ZnPd2Mn (No. 139) by DFT (r2SCAN) -> largest local moment 4.11 Bohr magnetons, saturation magnetisation μ_0M_s 0.00 T, magnitude of the spin polarisation of the Fermi-level density of states 0.0 %, min(E_non-FM) − EFM -70 meV per magnetic atom
AlN2Cl3 (No. 186) by DFT (r2SCAN) -> high-frequency dielectric constant ε∞ 2.31
Hg2SO4 (P2/c) by r2SCAN+rVV10 -> volumetric mass density 7.20 g cm⁻³, E_compound − E_competing phases -59 meV/atom, cohesive energy 3.36 eV/atom
GaPdHf (No. 62) by DFT (r2SCAN) -> formation energy per atom -0.7 eV/atom
InIr2Ta2Sb (No. 122) by DFT-PBE -> volumetric mass density 13.50 g cm⁻³, cohesive energy 6.41 eV/atom
TaTlNaF7 (No. 63) by DFT (r2SCAN) -> formation energy per atom -3.2 eV/atom
Be3Co (No. 139) by DFT (r2SCAN) -> average volume per atom 8 Å3/atom
PbCaF6 (No. 225) by hybrid DFT (HSE06) -> calculated smallest direct gap 6.12 eV, volumetric mass density 3.73 g cm⁻³, E_compound − E_competing phases -62 meV/atom
Be7Mn6 (No. 166), double counting: fixed, kelvin: 600 by PBEsol+DMFT at 600 K with a fixed double counting -> relative DMFT spectral weight of the magnetic ions at the poorer gap edge (taken as 0 for no gap or a gap set by a wide band) 0.0 %
WCaBa2O6 (No. 12) by r2SCANh -> calculated VBM–CBM gap 4.2 eV [measured: WCaBa2O6 (I4/m): band gap = 3.6 eV (powder, diffuse reflectance)]
Th2CuTe6 (No. 6) by r2SCAN+rVV10 -> shear modulus μ 27 GPa, Young's modulus E 70 GPa
Li2Fe2OSe3 (Pc) by DFT (r2SCAN) -> magnetic moment per atom 0.0 μ_B/atom
PbICl (No. 62) by r2SCAN+rVV10 -> B0 26 GPa
LiYSbH (P-6m2) by DFT-PBE -> average volume per atom 17 Å3/atom
AgCs2F5 (No. 12), gap: HSE06 by the Bethe-Salpeter equation (on r2SCAN's bands) -> BSE-calculated electron–hole binding energy of the lowest-lying spin-singlet exciton 2.688 eV, energy offset ΔE of the lowest optically bright exciton from the lowest singlet state 1537 meV, total oscillator strength of the lowest bright exciton 0.14 per nm³, f_osc (first bright exciton, optimal polarization) 0.4 per nm³, singlet–triplet energy gap ΔEST 441.9 meV
BaSr5O6 (Cmmm), start: r²SCAN by G0W0@r2SCAN -> min. Eg^dir (G0W0, r2SCAN start) 4.66 eV, difference between the direct and fundamental band gaps (G0W0 from r2SCAN) 0.00 eV
Fe3Mn3Si2 (No. 199) by DFT-PBE -> largest local moment 1.95 Bohr magnetons, saturation magnetisation μ_0M_s 1.49 T, magnitude of the spin polarisation of the Fermi-level density of states 9 %, min(E_non-FM) − EFM 101 meV per magnetic atom
CsRhSn4 (I4/mcm) by DFT (r2SCAN) -> average volume per atom 32 Å3/atom
CsCaCl3 (P63/mmc) by DD-RSH-CAM with spin-orbit coupling -> calculated smallest vertical gap relative to the band gap Eg, both from DD-RSH-CAM 0.00 eV
Sc2CuNaS4 (No. 160) by DFT (r2SCAN) -> volumetric mass density 3.31 g cm⁻³, E_compound − E_competing phases 8 meV/atom, cohesive energy 4.85 eV/atom
chalcopyrite MgSiAs2 by DFT-PBE -> calculated VBM–CBM gap 1.3 eV [measured: band gap = 1.83 eV]
FeW6P2 (No. 115) by DFT (r2SCAN) -> B0 273 GPa
AgRu2Ce (No. 123) by DFT-PBE -> volumetric mass density 10.44 g cm⁻³, E_compound − E_competing phases 120 meV/atom, cohesive energy 5.17 eV/atom, N(EF) 0.96 per eV per atom
SrP2O6 (No. 5) by DFT (r2SCAN) -> average volume per atom 14 Å3/atom [measured: SrP2O6 (P21/c): volume = 13.76 Å³/atom (diffraction)]
CaRa2I6 (No. 189) by DFT (r2SCAN) -> ε∞ (r2SCAN) 4.24
Li2AuTaTe4 (I222) by r2SCAN+rVV10 -> magnetic moment per atom 0.0 μ_B/atom
PtEu2PCl (No. 160) by DFT (r2SCAN) -> volumetric mass density 7.91 g cm⁻³, E_compound − E_competing phases 32 meV/atom, cohesive energy 4.67 eV/atom, N(EF) 0.36 per eV per atom
MnCuKS2 (No. 131) by DFT (r2SCAN) -> average volume per atom 20 Å3/atom
Ni2HfSi3 (No. 139) by DFT (r2SCAN) -> formation energy per atom -0.7 eV/atom
In2ZnS4 (No. 7) by r2SCAN+rVV10 -> volumetric mass density 4.23 g cm⁻³, E_compound − E_competing phases 33 meV/atom, cohesive energy 3.56 eV/atom [measured: In2ZnS4 (layered hexagonal): density = 4.38 g/cm³]
CoLi2Cl4 (No. 227) by r2SCAN+U -> average volume per atom 20 Å3/atom
FeO (No. 15) by DFT (r2SCAN) -> formation energy per atom -1.3 eV/atom [measured: FeO (Fm-3m): formation enthalpy = -272 kJ/mol]